Simulation summary

HSE06 predicts that CsBrF2 in P6_3/mmc (remark: without LO-TO splitting) has an ω_max(Γ) of 504 cm⁻¹.
r²SCAN gives KIrSe2 in R-3m a computed bandgap of 1.21 eV.
MACE-MPA-0 (machine-learned potential) gives CaCoAlSi2 in I-4m2 (remark: without LO-TO splitting) an ω_max(Γ) of 398 cm⁻¹.
In the lab, CuCd2InSe4 (alloy, F-43m) shows a band gap of 1.05 eV. LDA gives CuCd2InSe4 in Cm a computed bandgap of 0.00 eV.
MS-B86bl gives TiRhPtAu in Pmmm a ΔE_f of -0.71 eV/atom.
r²SCAN predicts that Mn2Pd3Cu in P4/mmm (remark: doubtful: it relaxed to a cell whose proportions differ from the given one's by over 8%) has an atomic volume of 14.3 Å^3/atom.
HSEsol gives CaYCuSi in F-43m a DOS within ~0.2 eV of E_F of 0.354 states/eV per atom, an average band velocity magnitude at E_F of 5.199 10⁵ m/s, a G_VRH of 42.38 GPa, an aggregate Young's modulus Y (VRH) of 104.8 GPa, a C11 of 112.4 GPa and a C12 of 43.32 GPa.
HSE06 gives ordered Mg0.5Zn0.5Te in R3m (+0.75% (0001) biaxial strain) a computed minimum vertical band gap of 2.213 eV.